| Formula | Space group | System | Functional | Remark | Result | measured |
|---|---|---|---|---|---|---|
| Si5GeN8 | I-4 | - | r2SCAN+rVV10 | doubtful: it includes the strain energy of another functional's geometry | energy of mixing from Ge3N4 and Si3N4 in the I-43d structure 5.318 meV/atom | - |
| MgSnO2I2 | Pmm2 | sheet, 1 layer | PBE+D3(BJ) | - | density of states within about 0.2 eV of the Fermi level 0.372 states/eV per atom | - |
| TlGa3Al4 | R-3m, no. 166 | - | GGA-PBEsol | - | calculated band gap 0.00 eV | - |
| ZrTe2 | P-3m1, no. 164 | - | r2SCAN+D3(BJ)+SOC | doubtful: it includes the strain energy of another functional's geometry | energy of formation -1.04 eV per atom | formation enthalpy = -294.1 kJ/mol (powder, 298.15 K, fluorine combustion calorimetry) |